DFT results

According to r²SCAN, In2GaAl3As6 (space group P3m1) has an incompressibility of 68 GPa.
Measurements on CdTe (F-43m) find a band gap of 1.44 eV. At the PW91 level, B1 cadmium telluride shows a calculated bandgap of 0.00 eV.
According to GGA-PBEsol, Sr2AlVO6 (space group Fm-3m) has a harmonic mean of the directional hole effective masses of 1.055 m_e.
Experiment gives unstrained InP (zinc blende, F-43m) a highest zone-centre phonon of 302 cm⁻¹ (confocal micro-Raman). At the GFN1-xTB (tight binding) level, wurtzite InP (space group P63mc) (+6.75% shear strain between [11-20] and [1-100]) (remark: without LO-TO splitting) shows a highest-frequency Γ mode without LO–TO splitting of 337 cm^-1.
At the GGA-PBEsol level, Rb8SnGeS8 (space group F-43m) (+1.5% uniaxial strain along [001]) shows a V/N of 32.6 Å^3/atom.
At the SCAN level, PbTl (space group R-3m) shows a V/N of 30.0 Å^3/atom.
At the GGA-PBE level, RuCoNi2Si8 (space group Cmmm) (at 12 GPa) shows a V/N of 12.8 Å^3/atom.
According to GGA-PBE, PbNiC (space group F-43m) has an average DOS within approximately ±0.2 eV of the Fermi level of 0.594 states/eV per atom and a Fermi velocity averaged over the Fermi surface of 5.239 10⁵ m/s.
According to GGA-PBEsol, SnZrBa2O6 (space group P4/mmm) (at 8 GPa, starting from the P4/mmm structure) has a unit-cell parameter a of 5.767 Å, a cell length c of 4.106 Å, a theoretical density of 7.060 g cm⁻³, a mean nearest-neighbor separation of 2.206 Å and a d_min(Sn–any atom) of 2.029 Å.
Experiment gives unstrained VTaO5 (Pnma) a volume of 16.19 Å³/atom (diffraction). According to GGA-PBE, VTaO5 (space group P2_1/m) (biaxially strained by +2.4% in the (001) plane) has a V/N of 13.5 Å^3/atom.
According to MACE-MPA-0 (machine-learned potential), WV (space group I4_1/amd) has a configurational energy (Cmmm ordering taken as zero) of -0.223 meV per atom.
At the LDA level, Mo3VC2 (space group Pc) (biaxially strained by -2% in the (001) plane) shows an average DOS within approximately ±0.4 eV of the Fermi level of 0.554 states/eV per atom.
At the GGA-PBE level, MoNbN2 (space group P-6) shows an average DOS within approximately ±0.4 eV of the Fermi level of 0.528 states/eV per atom.
At the GGA-PBE level, GeWO5 (space group Pm) (keeping the SnWO5 lattice) (remark: doubtful) shows an average DOS within approximately ±0.2 eV of the Fermi level of 0.072 states/eV per atom.
At the PET-MAD-S 1.6 (machine-learned potential) level, Zr2TiN3 (space group P21/m) shows a V/N of 11.3 Å^3/atom.
According to GGA-PBE, Cd3STe2 (space group I-4m2) (biaxially strained by +1% in the (100) plane) has a V/N of 32.6 Å^3/atom.